* monoclinic Zn2CdMg2PbSe6 (Cm, No. 8): PET-OMat-S (machine-learned potential) K_0 36 GPa
* orthorhombic Ni2HfLa (Amm2, No. 38): MACE-MPA-0 (machine-learned potential) enthalpy of formation -0.29 eV atom⁻¹
* La2Ag2O5 (C2/m), -4.5% biaxial strain in the (100) plane: r²SCAN lattice constant a 13.34 angstrom, b 4.060 angstrom, unit-cell edge length c 4.994 angstrom, volumetric mass density 7.323 g cm⁻³, ⟨d_NN⟩ 2.141 angstrom, min. La–1NN distance 2.381 angstrom
* orthorhombic VSrNO2 (Ima2, No. 46): HSE (remark: without LO-TO splitting) maximum zone-center phonon frequency (no LO-TO splitting) 1014 cm⁻¹
* L12 Pt3Ti, -1% [111] uniaxial strain: WC computed band-gap energy 0.00 eV
* rhombohedral Al4BAs3Sb2 (R3m, No. 160): r²SCAN (remark: without LO-TO splitting) maximum zone-center phonon frequency (no LO-TO splitting) 611 cm⁻¹
* trigonal Zn2SrP2 (P-3m1, No. 164), external pressure of 3 GPa: HSE06@PBE computed E_g (direct) 1.893 eV; vs measured: Zn2SrP2 (P-3m1) at ambient pressure: smallest direct gap = 1.89 eV (powder, diffuse reflectance)
* orthorhombic Ta2CdO6 (Imm2, No. 44): N12 computed band-gap energy 2.72 eV
* trigonal Ge2Si (P-3m1, No. 164), (0001)-plane biaxial strain: +0.75%: Tersoff (force field) atomic volume 22.0 A^3/atom
* orthorhombic Co2N (Pnnm, No. 58), (001)-plane biaxial strain: +0.8%: HSE min. optical phonon freq. at Γ (imag. as negative) 126.8 cm⁻¹
* cubic Ag3CrS4 (P-43m, No. 215), fixed CrAg3Se4 cell: HSE (remark: doubtful) min. optical phonon freq. at Γ (imag. as negative) 31.68 cm⁻¹
* orthorhombic RhGeO4 (Cmmm, No. 65), +1% [010] uniaxial strain: vdW-DF3-opt1 atomic volume 10.1 A^3/atom
* Cu2ZnI4 (P-42m): GFN1-xTB (tight binding) hole effective mass (harmonic mean over directions) 1.044 m₀, G_H 12.41 GPa, isotropic Young's modulus in the Voigt–Reuss–Hill (VRH) scheme 31.89 GPa, elastic stiffness constant C11 34.61 GPa, elastic stiffness constant C12 18.91 GPa
* orthorhombic Ir2Nb3Zr3 (Pmm2, No. 25): HSE computed band-gap energy 0.00 eV
* theta-Al2O3, ε = +2.4% along [100], all other strain components zero: rMS-RPBEl computed band-gap energy 5.04 eV; vs measured: unstrained Al2O3 (θ, C2/m): band gap = 7.4 eV
* orthorhombic TaInO4 (Cmmm, No. 65), shear strain of +1.5% between the [010] and [100] directions: GGA-PBEsol min. optical phonon freq. at Γ (imag. as negative) 38.71 cm⁻¹, mean clamped-ion dielectric constant 5.059, direction-averaged n(0) 2.249